DFT results

With DFT (PBEsol), we obtain for Co4NiCu5 in Cm (+2.4% biaxial strain in the (100) plane) a volume per atom of 11.2 Å3/atom. Calculations on iridium oxide in #166 with r2SCAN+rVV10 yield a DOS near E<sub>F</sub> (about ±0.2 eV) of 0.850 states/eV per atom and an average band velocity magnitude at E<sub>F</sub> of 2.420 10⁵ m/s. Calculations on ordered ZrS<sub>0.5</sub>Se<sub>1.25</sub>Te<sub>0.25</sub> in #156 (+1.5% biaxial strain in the (0001) plane, other dimensions held) with r2SCAN+D3(BJ) yield a mean distance to the closest neighbouring atom of 2.677 Å, a shortest center-to-vertex distance in the Se coordination polyhedron of 2.670 Å and a longest Se–X distance (X = first-shell neighbor) of 2.718 Å. Calculations on AuH in #186 with DFT (PBEsol) yield a theoretical energy gap of 0.00 eV. With r2SCAN meta-GGA, we obtain for TaRuCo2 in P4/mmm (-1.2% uniaxial strain along [100]) a lattice parameter c of 3.709 Å, a mass density of 13.10 g/cm^3, a mean distance to the closest neighbouring atom of 2.607 Å, a shortest center-to-vertex distance in the Co coordination polyhedron of 2.607 Å, a longest Co–X distance (X = first-shell neighbor) of 2.631 Å and an average lateral strain of 0.466 %. Calculations on LaMg5Ga2 in Immm with WC yield a heat of formation of -0.26 eV/atom. Calculations on ordered Mg<sub>0.5</sub>Zn<sub>0.5</sub>CuO<sub>2</sub> in #25 with rev-vdW-DF2 yield a heat of formation of -1.40 eV/atom. Calculations on ordered In<sub>0.2</sub>Ga<sub>0.4</sub>Al<sub>0.4</sub>P in #44 with TM (remark: doubtful: it includes the strain energy of another functional's geometry) yield an energy difference ΔE with respect to the I-4m2 ordered configuration of -0.958 meV atom⁻¹. Calculations on C<sub>4</sub>H<sub>3</sub>N<sub>3</sub> in #7 (+4.5% uniaxial strain along [001]) with DFT-LDA yield a directional harmonic mean hole mass ⟨1/m<sub>h</sub>*⟩⁻¹ of 4.210 m0, an energy difference ΔE with respect to the unstrained lattice of 3.933 meV atom⁻¹ and a uniaxial stress (+ tensile, − compressive) of 2.581 GPa. Calculations on Cs<sub>3</sub>RhClF<sub>5</sub> in #8 with r2SCAN meta-GGA yield a theoretical smallest valence-to-conduction band gap at the same k-point of 2.497 eV. With DFT-LDA, we obtain for Al<sub>6</sub>Se<sub>5</sub>S in #156 (at 1.5 GPa) a theoretical smallest valence-to-conduction band gap at the same k-point of 1.925 eV. With PET-OMAD-S (machine-learned potential), we obtain for LiCo2SbSe4 in I-42m (-1% biaxial strain in the (001) plane) a volume per atom of 21.7 Å3/atom. Calculations on A15 V<sub>3</sub>Ir (-1.2% biaxial strain in the (110) plane) with MACE-MPA-0 (machine-learned potential) yield a volume per atom of 13.2 Å3/atom. In the lab, unstrained V3Ir (Pm-3n) shows a volume of 13.70 Å³/atom (diffraction). Calculations on C15 NbCo<sub>2</sub> in #227 (+3% uniaxial strain along [001], other dimensions held) with DFT (PBEsol) yield a DOS near E<sub>F</sub> (about ±0.2 eV) of 1.627 states/eV per atom, an energy difference ΔE with respect to the unstrained lattice of 13.00 meV atom⁻¹ and a uniaxial stress (+ tensile, − compressive) of 10.88 GPa. Calculations on MnTeS<sub>2</sub> in #166 (+2% biaxial strain in the (0001) plane) with DFT (PBEsol) yield a volume per atom of 19.6 Å3/atom. With r2SCAN meta-GGA, we obtain for Sn5Ge6C in P3m1 an a-axis length of 4.187 Å, a lattice parameter c of 20.64 Å, a mass density of 5.518 g/cm^3 and a mean distance to the closest neighbouring atom of 2.467 Å.